DFT results

Calculations on Sn2Si7C [R3m] with PET-OMat-S (machine-learned potential) (remark: without LO-TO splitting) yield a maximum zone-center phonon frequency (no LO-TO splitting) of 707 cm⁻¹.
Calculations on MgSn4S5 [I4/m] with GGA-PBEsol (remark: without LO-TO splitting) yield a maximum zone-center phonon frequency (no LO-TO splitting) of 254 cm⁻¹.
Calculations on Ni3Ag2Al [C2/m] with PET-OMat-S (machine-learned potential) (remark: doubtful; without LO-TO splitting) yield a maximum zone-center phonon frequency (no LO-TO splitting) of 265 cm⁻¹.
Calculations on an ultrathin sheet of CdSnSeTe (+1% in-plane biaxial strain) with GGA-PBEsol (remark: without LO-TO splitting) yield a maximum zone-center phonon frequency (no LO-TO splitting) of 176 cm⁻¹.
With rVV10, we obtain for C10H12N2 [Cc] (remark: without LO-TO splitting) a maximum zone-center phonon frequency (no LO-TO splitting) of 3106 cm⁻¹.
Calculations on MgSn2P2 [Cmc21] with PET-MAD-S 1.6 (machine-learned potential) (remark: without LO-TO splitting) yield a maximum zone-center phonon frequency (no LO-TO splitting) of 358 cm⁻¹.
With GGA-PBEsol, we obtain for Cs2AgBiBr6 [Fm-3m] (remark: without LO-TO splitting) a maximum zone-center phonon frequency (no LO-TO splitting) of 175 cm⁻¹. Experiment gives it a highest zone-centre phonon of 177.3 cm⁻¹ (single crystal, multi-wavelength Raman spectroscopy).
Calculations on Pt2ZnSn4 [R-3m] with PET-OMAD-S (machine-learned potential) (remark: without LO-TO splitting) yield a maximum zone-center phonon frequency (no LO-TO splitting) of 221 cm⁻¹.
Calculations on C10H8Cl2F2N2Pt [P-1] (at 1.5 GPa) with PET-OMAD-S+D3(BJ) (machine-learned potential) (remark: without LO-TO splitting) yield a maximum zone-center phonon frequency (no LO-TO splitting) of 3138 cm⁻¹.
Calculations on TaZr3Co4 [Pmmm] with MACE-MPA-0 (machine-learned potential) (remark: without LO-TO splitting) yield a maximum zone-center phonon frequency (no LO-TO splitting) of 177 cm⁻¹.
With EAM (force field), we obtain for Ta3Ni [Pm-3n] (remark: without LO-TO splitting) a maximum zone-center phonon frequency (no LO-TO splitting) of 242 cm⁻¹.
Calculations on HfNb3Co8Cu4 [Pm-3m] with SevenNet-l3i5 (machine-learned potential) (remark: without LO-TO splitting) yield a maximum zone-center phonon frequency (no LO-TO splitting) of 235 cm⁻¹.
With HSE06+D3(BJ), we obtain for C28H22O2S4 [P21/c] (at 1.5 gigapascals) (remark: doubtful: the cell isn't fully relaxed; without LO-TO splitting) a maximum zone-center phonon frequency (no LO-TO splitting) of 3280 cm⁻¹.
Calculations on Pd2CuSn [P4/mmm] with HSE06 (remark: without LO-TO splitting) yield a maximum zone-center phonon frequency (no LO-TO splitting) of 196 cm⁻¹.
With SevenNet-l3i5 (machine-learned potential), we obtain for SrCu2SbF8 [P-1] (remark: without LO-TO splitting) a maximum zone-center phonon frequency (no LO-TO splitting) of 406 cm⁻¹.
Calculations on MnPt15 [Pm-3m] with SevenNet-l3i5 (machine-learned potential) (remark: without LO-TO splitting) yield a maximum zone-center phonon frequency (no LO-TO splitting) of 201 cm⁻¹.
Calculations on CrNi7 [P4/mmm] with PET-OMat-S (machine-learned potential) (remark: without LO-TO splitting) yield a maximum zone-center phonon frequency (no LO-TO splitting) of 283 cm⁻¹.
Calculations on Sn4SSeTe2 [C2/m] with SevenNet-0 (machine-learned potential) (remark: without LO-TO splitting) yield a maximum zone-center phonon frequency (no LO-TO splitting) of 144 cm⁻¹.
With GGA-PBEsol, we obtain for Ag4Au5Mn [P2/m] (remark: not the ground state; without LO-TO splitting) a maximum zone-center phonon frequency (no LO-TO splitting) of 197 cm⁻¹.
With PET-MAD-S 1.6 (machine-learned potential), we obtain for Cd3Hg2ZnTe6 [Cm] (remark: without LO-TO splitting) a maximum zone-center phonon frequency (no LO-TO splitting) of 169 cm⁻¹.
Calculations on NaH2I [P21/m] with PET-MAD-S 1.6+D3(BJ) (machine-learned potential) (remark: doubtful; without LO-TO splitting) yield a maximum zone-center phonon frequency (no LO-TO splitting) of 4362 cm⁻¹.
With MACE-MPA-0 (machine-learned potential), we obtain for CaGeAs2 [I-42d] (remark: without LO-TO splitting) a maximum zone-center phonon frequency (no LO-TO splitting) of 266 cm⁻¹.
With GGA-PBEsol, we obtain for Zn2GaPN4 [I-4] (remark: without LO-TO splitting) a maximum zone-center phonon frequency (no LO-TO splitting) of 865 cm⁻¹.
Calculations on C4H2N2O4 [P21/c] (at 3 GPa) with r²SCAN+D3(BJ) (remark: without LO-TO splitting) yield a maximum zone-center phonon frequency (no LO-TO splitting) of 3247 cm⁻¹.
Calculations on MgZn3Se4 [P3m1] with PET-OMat-S (machine-learned potential) (remark: without LO-TO splitting) yield a maximum zone-center phonon frequency (no LO-TO splitting) of 307 cm⁻¹.
With PET-OMat-S (machine-learned potential), we obtain for AlNb4Mo5 [P4/mmm] (remark: without LO-TO splitting) a maximum zone-center phonon frequency (no LO-TO splitting) of 329 cm⁻¹.
Calculations on Sr3SnH2 [Cmcm] with GGA-PBEsol (remark: without LO-TO splitting) yield a maximum zone-center phonon frequency (no LO-TO splitting) of 979 cm⁻¹.
Calculations on CsAlS2 [C2/c] with SevenNet-l3i5 (machine-learned potential) (remark: without LO-TO splitting) yield a maximum zone-center phonon frequency (no LO-TO splitting) of 488 cm⁻¹.
With GGA-PBEsol, we obtain for MnFe2 [Cmcm] (remark: without LO-TO splitting) a maximum zone-center phonon frequency (no LO-TO splitting) of 324 cm⁻¹.
Calculations on PbZn4Se5 [I4/mmm] with MACE-MPA-0 (machine-learned potential) (remark: without LO-TO splitting) yield a maximum zone-center phonon frequency (no LO-TO splitting) of 193 cm⁻¹.
With PET-OMat-S (machine-learned potential), we obtain for Al2Zr2TeSe [P4mm] (remark: without LO-TO splitting) a maximum zone-center phonon frequency (no LO-TO splitting) of 337 cm⁻¹.
With SevenNet-l3i5 (machine-learned potential), we obtain for TaPt2Pd [Pmmn] (remark: without LO-TO splitting) a maximum zone-center phonon frequency (no LO-TO splitting) of 184 cm⁻¹.